First-principles data

MS2 run on CsCl-type ScAg finished: V/N = 19.8 Å^3/atom [experiment: volume 19.86 Å³/atom (diffraction)]
PBEsol run on ordered Hf0.5Zr0.5O2 [#7], (010) plane strained biaxially by -1% finished: directional harmonic mean hole mass ⟨1/mh*⟩⁻¹ = 2.071 m0, strain energy per atom = 3.118 meV/atom, half-trace of the in-plane stress tensor (compression negative) = -4.179 GPa
GFN1-xTB (tight binding) run on ordered W0.5Mo0.5S2 [#160] (remark: doubtful: it relaxed to a cell whose proportions differ from the given one's by over 8%) finished: directional harmonic mean hole mass ⟨1/mh*⟩⁻¹ = 0.664 m0
LDA run on Al4In4P4Sb3As [#160], (0001) plane strained biaxially by +0.5% (remark: doubtful: the gap is so narrow that the bands may be crossed or inverted) finished: computed E_gap = 0.12 eV
PET-OMat-S+D3(BJ) (machine-learned potential) run on SiSe2 [#152] finished: softest optical mode frequency at q = 0 (negative if unstable) = 40.20 1/cm
PBE run on Pt2Ge [#194] finished: V/N = 16.0 Å^3/atom
HSE06@PBE run on t-HfO2, -1% [001] uniaxial strain finished: computed direct band gap = 6.540 eV [experiment: unstrained HfO2 (phase not stated): smallest direct gap 5.9 eV]
GW (G0W0 from PBEsol) run on AlNaTe2 [#140], +4.5% strain along the [100] axis, no transverse cell relaxation finished: computed direct band gap = 2.246 eV
PBE+U run on Ti3MgEu2O9 [#42] finished: magnetic moment per atom = 0.47 μ_B/atom
PBE run on Li9Sn4 [P63/mmc], -0.8% biaxial strain in the (0001) plane finished: density of states within about 0.4 eV of the Fermi energy = 0.237 states/eV per atom, strain energy per atom = 0.848 meV/atom, half-trace of the in-plane stress tensor (compression negative) = -0.686 GPa
PBEsol run on Al2RhLi [#225] finished: density of states within about 0.2 eV of the Fermi energy = 0.370 states/eV per atom, Fermi velocity averaged over the Fermi surface = 8.186 10⁵ m/s, G_VRH = 64.60 GPa, VRH-averaged elastic modulus E = 166.1 GPa, elastic tensor component C11 = 170.8 GPa, elastic tensor component C12 = 108.0 GPa
PBEsol run on W3MnCo4P4 [Pm], +0.8% biaxial strain in the (010) plane (remark: doubtful) finished: lattice strain Δd/d0 of the (010) planes = -0.967 %
PBEsol run on InScO3 [#194], lattice fixed to that of ScGaO3 finished: mean distance to the closest neighbouring atom = 1.998 Å, average of the 5 shortest interatomic distances from the In site = 1.960 Å
PBEsol run on pyrochlore Mn2Y2O7 finished: lattice parameter a = 9.855 Å, crystal density = 5.548 g/cm^3, mean distance to the closest neighbouring atom = 1.967 Å, d_min(Y–first shell) = 2.134 Å, distance from Y to its farthest first-shell neighbor = 2.134 Å [experiment: a = 9.902 Å (diffraction)]
PBEsol run on Heusler MnPd2Sb [Fm-3m] finished: magnetic moment per atom = 1.06 μ_B/atom [experiment: saturation moment per atom 1.1 μB (powder)]
PBEsol run on Au5Ca [#191], lattice fixed to that of BaAu5 (remark: doubtful) finished: density of states within about 0.2 eV of the Fermi energy = 0.393 states/eV per atom
PBEsol run on WHfC2 [#166] finished: density of states within about 0.2 eV of the Fermi energy = 0.277 states/eV per atom, Fermi velocity averaged over the Fermi surface = 6.169 10⁵ m/s
GFN1-xTB (tight binding) run on rock-salt PbTe, at a pressure of 1.5 GPa finished: V/N = 29.7 Å^3/atom [experiment: PbTe (Fm-3m) at ambient pressure: volume 33.73 Å³/atom (diffraction)]
PBE run on cubic perovskite AlYO3, at a pressure of 5 GPa finished: lattice parameter a = 3.684 Å, crystal density = 5.444 g/cm^3, mean distance to the closest neighbouring atom = 1.994 Å, d_min(O–first shell) = 1.842 Å, distance from O to its farthest first-shell neighbor = 1.842 Å, volumetric strain = -2.336 % [experiment: AlYO3 (orthorhombic, Pnma): density 5.35 g/cm³ (single crystal, undoped)]
LDA run on ScNi2 [Fd-3m], +5.4% shear strain between [110] and [001] finished: computed E_gap = 0.00 eV
PBE0 run on NbCrPbBaO6 [#216] finished: computed E_gap = 4.10 eV
PET-OMat-S (machine-learned potential) run on Ga2InAlP3As [#44] finished: configurational energy (Pm ordering taken as zero) = -0.621 meV/atom
MACE-MPA-0 (machine-learned potential) run on Co7Zr4Ge6 [#229], +1% [001] uniaxial strain finished: V/N = 14.7 Å^3/atom
PET-MAD-S 1.6 (machine-learned potential) run on Cd6S2SeTe3 [Cm] finished: compression modulus = 45 GPa
PBEsol run on AlBNAs [R3m] (remark: without LO-TO splitting) finished: top zone-centre optical mode = 867 1/cm
PBEsol run on CdZnSi2O6 [#8], (010) plane strained biaxially by -1.5% finished: distance from Zn to its farthest first-shell neighbor = 1.958 Å, lattice strain Δd/d0 of the (010) planes = 1.013 %
PBEsol run on AlGaYN3 [#156] (remark: doubtful: the cell is unstable against strain in DFT) finished: compression modulus = 204 GPa
PBEsol run on Pd9LaMg2 [#166] finished: V/N = 17.2 Å^3/atom
PBE run on Ga2InScN4 [#6], +4.5% strain along the [100] axis, no transverse cell relaxation finished: mean distance to the closest neighbouring atom = 2.034 Å, d_min(Ga–first shell) = 1.976 Å, distance from Ga to its farthest first-shell neighbor = 2.068 Å
LDA run on Cd5ZnS2Se4 [P3m1] finished: directional harmonic mean hole mass ⟨1/mh*⟩⁻¹ = 0.188 m0
r2SCAN run on NiLaCaO4 [#63] finished: magnetic moment per atom = 0.14 μ_B/atom
PBEsol run on ScGa3O6 [#148] finished: V/N = 10.2 Å^3/atom